First-principles data

Q: What does LAK give for trigonal AlIn4BN6 (#156)?
A: The calculated minimum direct band gap is 0.634 eV.

Q: What does DFT (PBE) give for CdInAlO4 (Imma)?
A: The calculated minimum direct band gap is 1.419 eV.

Task: estimate the PBE0@PBE result for a sheet of GaSe.
Answer: calculated minimum direct band gap 3.811 eV

Task: estimate the DFT (PBEsol) result for tetragonal TeMoO6 (#99) (lattice parameters set to WMoO6 values).
Answer: calculated minimum direct band gap 1.241 eV

Q: What does hybrid DFT (HSE06) give for Mg2CdZnO4 (P4/mmm) (+1.5% biaxial strain in the (001) plane)?
A: The calculated minimum direct band gap is 3.770 eV.

Q: What does DFT (r2SCAN) give for cubic BiTaK2O6 (#225) (lattice parameters set to K2TaNbO6 values)?
A: The calculated minimum direct band gap is 1.885 eV.

Experiment gives BN (hexagonal layered, P63/mmc) a smallest direct gap of 6.36 eV (film, 300 K, photocurrent excitation spectroscopy).
Task: estimate the HSE06@PBE result for orthorhombic BN (#42) (-3.6% (010) biaxial strain, out-of-plane dimension fixed).
Answer: calculated minimum direct band gap 6.207 eV

In the lab, unstrained Sn3N4 (γ, spinel, Fd-3m) shows a band gap of 1.6 eV (direct, approximate).
Q: What does HSEsol give for β-Sn3N4 (under biaxial strain of -2% in the (0001) plane)?
A: The calculated minimum direct band gap is 1.476 eV.

Experimentally, Mg0.5Zn0.5O (alloy, P63mc) has a band gap of 4.5 eV (film).
Q: What does HSE06@PBE give for rhombohedral ordered Mg0.5Zn0.5O (#166) (under biaxial strain of -2% in the (0001) plane)?
A: The calculated minimum direct band gap is 4.684 eV.

Task: estimate the DFT (PBEsol) result for monoclinic ZnCd2MgO4 (#8).
Answer: calculated minimum direct band gap 0.375 eV

In the lab, Mg3P2 (Ia-3) shows a band gap of 1.6 eV (approximate value).
Q: What does PBE0@PBE give for trigonal Mg3P2 (#164)?
A: The calculated minimum direct band gap is 3.227 eV.

As measured, unstrained SnCdO3 (Pnma) has a band gap of 3.0 eV (powder).
Task: estimate the DFT (PBE) result for rhombohedral SnCdO3 (#155) (under biaxial strain of +3% in the (0001) plane).
Answer: calculated minimum direct band gap 0.437 eV

When PbFCl (P4/nmm) at ambient pressure is measured, the band gap is 5.2 eV (single crystal, reflection spectroscopy).
Q: What does PBE0@PBE give for matlockite (PbFCl) (P4/nmm) (at 2 GPa)?
A: The calculated minimum direct band gap is 5.301 eV.

Q: What does HSE06@PBE give for monoclinic SnPbSr2O6 (#12) (under biaxial strain of +4.5% in the (001) plane)?
A: The calculated minimum direct band gap is 1.516 eV.

Experiment gives Se (P3221) a smallest direct gap of 1.95 eV (at an unstated temperature).
Task: estimate the rev-vdW-DF2 result for trigonal Se.
Answer: calculated minimum direct band gap 0.715 eV

Q: What does GW (G₀W₀@PBE) give for tetragonal SnHfO4 (#115)?
A: The calculated minimum direct band gap is 3.320 eV.

Task: estimate the DFT (PBE) result for monoclinic ScYSi2O7 (#5) (under biaxial strain of +0.5% in the (001) plane).
Answer: calculated minimum direct band gap 4.777 eV

Task: estimate the hybrid DFT (HSE06) result for Ga2ScB3N6 (P3m1).
Answer: calculated minimum direct band gap 3.683 eV

Task: estimate the GLLB-SC result for trigonal ordered Ga0.5Al0.5N (#156) (under biaxial strain of +2% in the (11-20) plane).
Answer: calculated minimum direct band gap 4.075 eV

Task: estimate the HSE06@PBE result for orthorhombic Al3Ga3P5As (#25).
Answer: calculated minimum direct band gap 2.220 eV

Q: What does DFT (PBEsol) give for NaLaTiO4 (I4mm)?
A: The calculated minimum direct band gap is 2.193 eV.

In the lab, unstrained SnS (orthorhombic, Pnma) shows a smallest direct gap of 1.3 eV.
Task: estimate the HSE06@PBE result for beta-SnS (#63) (uniaxial [001] strain of +2.4%, laterally clamped).
Answer: calculated minimum direct band gap 1.101 eV

In the lab, unstrained SiO2 (P42/mnm) shows an optical gap of 8.75 eV (single crystal, 290 K, optical absorption threshold).
Q: What does PBE0@PBE give for hexagonal SiO2 (#180) (+1% (0001) biaxial strain, out-of-plane dimension fixed)?
A: The calculated minimum direct band gap is 8.343 eV.

Q: What does HSE06@PBE give for monoclinic ordered Ge2.5Si0.5N4 (#6)?
A: The calculated minimum direct band gap is 4.006 eV.